First-principles data

[LDA (VWN)] cubic germanium selenide: calculated electronic band gap = 0.00 eV; vs measured: GeSe (Pnma): band gap = 1.2 eV (optical)
[LDA] Pt2Mo-type VNi₂, (0 0 1) facet, 3.8 Å thick: work function = 4.98 eV
[MACE-MPA-0 (machine-learned potential)] Al₂NP in R3m, neutral v_{P} center, (0001) biaxial strain ε = +0.75% (indexed on the ordered crystal's axes), 28 atoms per cell, elemental reference states: defect formation enthalpy ΔHf = 1.99 eV
[PBEsol] cubic perovskite cesium cadmium fluoride, Ag_{Cd} center, 1-in-7 replacement: ΔE_sub = 3.41 eV
[HSE06@PBE] β-GaAlO₃, (1 0 0) facet, 17.3 Å thick: calculated min. direct gap = 5.200 eV; vs measured: GaAlO3 (alloy, R-3c): band gap = 6.45 eV (film, XPS energy-loss onset)
[PBEsol] potassium auride oxide (K₃AuO) in Pm3̄m: a-axis lattice constant = 5.178 Å, ρ = 3.950 g/cm^3, mean nearest-neighbor separation = 2.803 Å, average distance from K to its 2 nearest neighbors = 2.589 Å; vs measured: a = 5.24 Å (X-ray diffraction)
[PBEsol] ScVSi₂S₂ in P4mm, Ti_{V} center, 1-in-4 replacement: electronic DOS in a window of about ±0.4 eV centered on the Fermi energy = 0.412 states/eV per atom
[optB88-vdW] Ti3VCN in Imm2: electronic DOS in a window of about ±0.2 eV centered on the Fermi energy = 0.543 states/eV per atom
[PW91] CrTaO4 in Cmmm, Hf substituting for Ta, 1 in 4: total spin magnetic moment of the cell = 11 μB, largest on-site spin moment = 2.651 μB
[PBE+D3] ordered Mg₀.₅Zn₀.₅O in P3m1, Ag_{Zn} center, 1-in-9 replacement: total spin magnetic moment of the cell = 1 μB, largest on-site spin moment = 0.273 μB
[PBEsol] ScRuGe in P-62m, (10-10) surface, 17.8 Å film: work function = 4.01 eV
[PBEsol] CuPt-ordered InAs₀.₅Sb₀.₅, (112̄0) facet, 6.7 Å thick: mean nearest-neighbor separation = 2.682 Å, film thickness measured between the outermost atomic centers = 5.198 Å, smallest interatomic separation = 2.614 Å
[PBE] ordered Zr₀.₅Ti₀.₅N in P4/mmm, B_{N} center (next to 2 Ti and 4 Zr), 1-in-16 replacement: electronic DOS in a window of about ±0.4 eV centered on the Fermi energy = 0.417 states/eV per atom
[PBE] θ-alumina, (1 0 0) facet, 5.8 Å thick: calculated min. direct gap = 4.229 eV; vs measured: bulk Al2O3 (sapphire, R-3c): band gap = 9.0 eV
[PW91] Ni₂MnIn in Fm3̄m, (1 1 0) facet, 8.6 Å thick (remark: doubtful: it includes the strain energy of another functional's geometry): surface energy = 1.28 J m⁻²
[PBEsol] Al3InPAs3 in Pm, neutral Al-on-In antisite, 32-atom cell: mean outward displacement of first-shell atoms from the defect site = -0.139 Å, maximum atomic displacement in the host lattice = 0.142 Å
[rev-vdW-DF2] Nb in Im-3m: electronic DOS in a window of about ±0.2 eV centered on the Fermi energy = 1.440 states/eV per atom, ⟨vF⟩ = 5.881 10⁵ m/s
[PET-OMat-S+D3(BJ) (machine-learned potential)] ordered Al₀.₇₅In₀.₂₅N in P4̄3m: transverse sound velocity vt of the polycrystalline aggregate = 4.690 km s⁻¹, θD^el = 686.3 K
[rSCAN] CsGeBr2Cl in Cm, (010) surface, 16.0 Å film: calculated electronic band gap = 2.61 eV
[r²SCAN] ZrSiC₂ in R3m, neutral v_{C} center (next to 1 Si), (0001) biaxial strain ε = +3.6% (indexed on the ordered crystal's axes), 28 atoms per cell, elemental reference states (remark: doubtful: it includes the strain energy of another functional's geometry): defect formation enthalpy ΔHf = 1.53 eV
[PET-MAD-S 1.6 (machine-learned potential)] ordered W₀.₅Mo₀.₅TeSe, ultrathin sheet: mixing enthalpy ΔH_mix with respect to WMoTe₄ and WMoSe₄ in the same 2D structure = 13.77 meV per atom
[PBEsol] Sn₃PbS₂Se₂, ultrathin sheet (remark: doubtful): electron affinity χ = 3.12 eV
[LDA] CsRbCd2Br6 in Fm-3m (remark: doubtful: it includes the strain energy of another functional's geometry): ΔH_mix relative to CsCdBr₃ (Pm3̄m) and RbCdBr₃ (Pm3̄m) = 0.168 meV per atom
[PBEsol] Hf₆C₅ in C2/m, (1 1 0) facet, 9.4 Å thick: electronic DOS in a window of about ±0.2 eV centered on the Fermi energy = 0.409 states/eV per atom